Crystal & Space group & Case & Method & Remark & Result & observed \\
\hline
CsCl-type LaZn & - & point defect Cu$_{\mathrm{Zn}}$, 1 in 16 & DFT-PBEsol & - & density of states within about 0.4 eV of the Fermi level 0.930 states/eV per atom & - \\
tetragonal Nb$_2$Ru$_3$Co$_3$ & P$\bar{4}$m2, #115 & - & DFT-r2SCAN & - & density of states within about 0.4 eV of the Fermi level 1.006 states/eV per atom & - \\
monoclinic SnSi$_5$C$_3$Ge$_3$ & Pm, #6 & point defect Al$_{\mathrm{Si}}$ (site 3 of 5), 20% Al & rev-vdW-DF2 & doubtful: the average over energy may be far from the value at the Fermi level itself, and can even change the other way & density of states within about 0.4 eV of the Fermi level 0.101 states/eV per atom & - \\
TiNbAlC & P-6m2 & N substituting for C, 25% N & rev-vdW-DF2 & - & density of states within about 0.4 eV of the Fermi level 0.371 states/eV per atom & - \\
tetragonal TaTiC$_2$ & P4/mmm, #123 & neutral point defect V$_{\mathrm{C}}$ (next to 4 Ta and 2 Ti), 32-atom cell & r2SCAN+rVV10 & - & density of states within about 0.4 eV of the Fermi level 0.272 states/eV per atom & - \\
CaCu2Si2 & I4/mmm & Ge substituting for Si, 10% Ge & DFT-PBE & - & density of states within about 0.4 eV of the Fermi level 0.317 states/eV per atom & - \\
ThAl2 & P6/mmm & - & DFT-PBEsol & - & density of states within about 0.4 eV of the Fermi level 0.376 states/eV per atom & - \\
hexagonal TiN & P$\bar{6}$m2, #187 & - & DFT-PBEsol & - & density of states within about 0.4 eV of the Fermi level 0.662 states/eV per atom; spin polarisation near the Fermi level 16.89 %; largest spin moment on one atom 0.249 μB & - \\
tetragonal ZrV$_2$H$_4$ & I4$_1$/a, #88 & - & BLYP & - & density of states within about 0.4 eV of the Fermi level 0.542 states/eV per atom & - \\
tetragonal TiVFe$_2$ & P4/mmm, #123 & point defect Sc$_{\mathrm{Ti}}$, under +1% of biaxial strain in the (001) plane, 12.5% Sc & AM05 & - & density of states within about 0.4 eV of the Fermi level 0.919 states/eV per atom; spin polarisation near the Fermi level 31.56 %; net spin moment of the cell 4.79 μB; largest spin moment on one atom 0.471 μB & - \\
Ta & Im-3m & Mn substituting for Ta, 12.5% Mn & WC & - & density of states within about 0.4 eV of the Fermi level 1.188 states/eV per atom & - \\
orthorhombic LaAu & Cmcm, #63 & - & vdW-DF-C09 & - & density of states within about 0.4 eV of the Fermi level 0.836 states/eV per atom & - \\
trigonal HfTaAlC & P$\bar{3}$m1, #164 & point defect In$_{\mathrm{Al}}$, 1 in 8 & DFT-PBE & - & density of states within about 0.4 eV of the Fermi level 0.327 states/eV per atom & - \\
rhombohedral Au$_2$In$_3$Sb & R3m, #160 & neutral point defect V$_{\mathrm{Au}}$ (next to 7 In and 1 Sb), under +2% of biaxial strain in the (0001) plane (on the ordered crystal's own axes), 24-atom cell & PBE+D3(BJ) & doubtful & density of states within about 0.4 eV of the Fermi level 0.367 states/eV per atom & - \\
monoclinic PtTe$_2$ & C2/m, #12 & - & PBE+D3(BJ) & - & density of states within about 0.4 eV of the Fermi level 0.385 states/eV per atom; Drude plasma energy (mean over directions) 4.930 eV; resistivity times mean free path, ρλ (mean over directions) 15.66 10⁻¹⁶ Ω m² & PtTe2 (P-3m1): plasma energy 3.43 eV (in the basal plane, 10 K, Drude-Lorentz fit to infrared conductivity) \\
orthorhombic FeNiB$_2$ & Pmn2$_1$, #31 & point defect Mn$_{\mathrm{Fe}}$, 25% Mn & SCAN & - & density of states within about 0.4 eV of the Fermi level 0.436 states/eV per atom; spin polarisation near the Fermi level -6.31 %; net spin moment of the cell 6.124 μB; largest spin moment on one atom 1.954 μB & - \\
hcp Zr(10$\bar{1}$0) surface & - & 8.3 Å film & DFT-r2SCAN & - & density of states within about 0.4 eV of the Fermi level 1.650 states/eV per atom & - \\
TaNbW2As8 & Cm & - & SCAN & - & density of states within about 0.4 eV of the Fermi level 0.320 states/eV per atom & - \\
monoclinic ordered W$_{0.5}$Mo$_{0.5}$SeTe & Pm, #6 & - & PBE+D3(BJ) & - & density of states within about 0.4 eV of the Fermi level 0.304 states/eV per atom & - \\
pyrite-type NiAs$_2$ & - & - & DFT-PBE & - & density of states within about 0.4 eV of the Fermi level 0.319 states/eV per atom & - \\
orthorhombic LiZnSb & Pmmn, #59 & under +0.5% of biaxial strain in the (100) plane & LAK & - & density of states within about 0.4 eV of the Fermi level 0.057 states/eV per atom & - \\
monoclinic HfTaNbN$_3$ & P2$_1$/m, #11 & neutral point defect V$_{\mathrm{Ta}}$, 24-atom cell & DFT-PBEsol & - & density of states within about 0.4 eV of the Fermi level 0.290 states/eV per atom & - \\
orthorhombic PdNiSi$_2$ & Pmn2$_1$, #31 & neutral point defect Si$_{\mathrm{Pd}}$, 32-atom cell & DFT-PBEsol & - & density of states within about 0.4 eV of the Fermi level 0.341 states/eV per atom & - \\
orthorhombic Ta$_5$B$_6$ & Cmmm, #65 & point defect N$_{\mathrm{B}}$ (site 3 of 3), 8.33% N & DFT (LDA) & - & density of states within about 0.4 eV of the Fermi level 0.283 states/eV per atom & - \\